According to r2SCAN+U+rVV10, the (1-11) surface of In2CrTiF8 (space group P-1) (ending in half a plane of In2F2 over F, F, F, CrTi, F, F, F and In2F2, from the bulk band edges) has an ionization energy of 5.04 eV.
According to HSE06 hybrid DFT, a (100)-oriented surface of NbTiO4 (space group I41md) (top layer O, then TiNbO2, from the bulk band edges) has an ionization energy of 5.74 eV.
According to HSE06 hybrid DFT, the (001) surface of SnO (space group Cmce) (ending in Sn over O, from the bulk band edges) has an ionization energy of 5.38 eV. Measurements on SnO (P4/nmm) find an ionisation energy of 4.65 eV (film, p-type, measured in air, photoelectron spectroscopy in air).
According to HSE06 hybrid DFT, the (10-10) surface of Sr3CrTi2O9 (space group P-3m1) (ending in half a plane of O over SrTiO, from the bulk band edges) has an ionization energy of 7.21 eV.
At the HSE06 hybrid DFT level, the (221) surface of cubic CsGeBr3 (space group Pm-3m) (ending in GeBr2 over CsBr, from the bulk band edges) shows an ionization energy of 4.79 eV.
According to HSE06 hybrid DFT, a (011)-oriented surface of diantimony trisulfide (space group P21/m) (top layer S, then S and S, from the bulk band edges) has an ionization energy of 5.91 eV.
According to HSE06 hybrid DFT, a (111)-oriented surface of RuSeS (space group P213) (top layer 3 Se, then S, from the bulk band edges) has an ionization energy of 6.90 eV.
According to r2SCAN+rVV10, a (110)-oriented surface of elpasolite caesium silver bismuth bromide (top layer half a plane of Br, then Cs2AgBiBr2, from the bulk band edges) has an ionization energy of 5.84 eV. Experiment gives Cs2AgBiBr6 (cubic double perovskite, Fm-3m) an ionisation energy of 5.75 eV (film, UPS).
At the r2SCAN+U+rVV10 level, a (111)-oriented surface of AuCoF6 (space group P-1) (top layer F (out of CoAuF2), then half a plane of F, half a plane of F, CoAuF (out of CoAuF2) and 2 F, from the bulk band edges) shows an ionization energy of 9.65 eV.
At the r2SCAN+U level, a (100)-oriented surface of V4SrO9 (space group P4/n) (top layer O, then VO, from the bulk band edges) shows an ionization energy of 6.98 eV.
According to r2SCAN+rVV10, a (010)-oriented surface of C5H9CdClN2S3 (space group P-1) (top layer S, then C, H, H and H, from the bulk band edges) has an ionization energy of 6.88 eV.
According to r2SCAN meta-GGA, a (100)-oriented surface of PtLa2BaO5 (space group P4/mbm) (top layer La, then 2 O, from the bulk band edges) (remark: The ionisation energy lies outside the usual range, so it may be wrong) has an ionization energy of 1.45 eV.
At the r2SCAN meta-GGA level, a (10-11)-oriented surface of Cu2Mg2Sr3P4 (space group P-3m1) (top layer Cu, then P, Sr, Mg and P, from the bulk band edges) shows an ionization energy of 3.13 eV.
According to HSE06 hybrid DFT, a (001)-oriented surface of AsSe2 (space group C2/m) (top layer Se, then AsSe, from the bulk band edges) has an ionization energy of 5.05 eV.
At the HSE06 hybrid DFT level, the (010) surface of SrSeO3 (space group P21/m) (ending in O over SrSeO, from the bulk band edges) shows an ionization energy of 7.29 eV.
According to HSE06 hybrid DFT, a (101)-oriented surface of ordered Hf0.5Zr0.5O2 (space group I41md) (top layer 2 O, then 2 O and HfZr3, from the bulk band edges) has an ionization energy of 8.19 eV.
At the HSE06 hybrid DFT level, a (001)-oriented surface of 6-manganese tetraphosphide (space group P-1) (top layer P, then P and Mn, from the bulk band edges) shows an ionization energy of 5.86 eV.
According to r2SCAN meta-GGA, a (120)-oriented surface of lanthanum yttriate (space group Imma) (top layer O, then LaYO, from the bulk band edges) has an ionization energy of 4.86 eV.
At the r2SCAN+rVV10 level, a (011)-oriented surface of barium hexathiodiphosphate(IV) (space group P21/c) (top layer BaS, then S, from the bulk band edges) shows an ionization energy of 5.86 eV.
At the HSE06 hybrid DFT level, a (10-11)-oriented surface of CoAs2O6 (space group P-31m) (top layer half a plane of Co, then O, from the bulk band edges) shows an ionization energy of 8.88 eV.
According to HSE06 hybrid DFT, the (011) surface of LaY15O24 (space group C2) (ending in 2 O over 4 O, from the bulk band edges) has an ionization energy of 6.81 eV.
At the HSE06 hybrid DFT level, the (001) surface of FeVO4·H2O (space group P-1) (ending in O over O and FeH2, from the bulk band edges) shows an ionization energy of 8.31 eV.
At the HSE06 hybrid DFT level, a (010)-oriented surface of PdCuBiS3 (space group P212121) (top layer PdCuBiS3, then PdCuBiS3, pattern: 2 of 2 that end so, from the bulk band edges) shows an ionization energy of 5.79 eV.
According to r2SCAN meta-GGA, the (110) surface of Ag2HgSiS4 (space group I-42m) (ending in half a plane of Ag over S, from the bulk band edges) has an ionization energy of 6.29 eV.
According to r2SCAN+rVV10, the (0001) surface of Ge2Sb2Se5 (space group P-3m1) (ending in Se over Sb, from the bulk band edges) has an ionization energy of 4.89 eV.
According to r2SCAN+U, a (10-11)-oriented surface of Ni5Sr6O15 (space group R32) (top layer O, then SrNi, from the bulk band edges) has an ionization energy of 4.52 eV.
At the r2SCAN meta-GGA level, a (112)-oriented surface of InNi2Zr2Sb (space group I-42d) (top layer 2 Zr, then 2 Ni, from the bulk band edges) shows an ionization energy of 3.50 eV.
According to r2SCAN meta-GGA, a (11-20)-oriented surface of h-yttrium indate (top layer O, then 2 O, 3 In, 2 O, O and Y6O6, from the bulk band edges) has an ionization energy of 6.04 eV.
At the r2SCAN meta-GGA level, the (110) surface of AgCu2AsS4 (space group I-42m) (ending in AgAsS2 over S, from the bulk band edges) shows an ionization energy of 5.70 eV.
According to r2SCAN meta-GGA, a (11-20)-oriented surface of potassium hexahydroxyplumbate (space group R-3) (top layer half a plane of H, then O, half a plane of H and O, from the bulk band edges) has an ionization energy of 6.77 eV.
According to HSE06 hybrid DFT, the (101) surface of BaSrMnSe3 (space group Pnma) (ending in Mn over 3 Se, from the bulk band edges) has an ionization energy of 5.40 eV.
At the HSE06 hybrid DFT level, the (110) surface of HfTiO4 (space group Cmmm) (ending in O over Hf, from the bulk band edges) shows an ionization energy of 8.76 eV.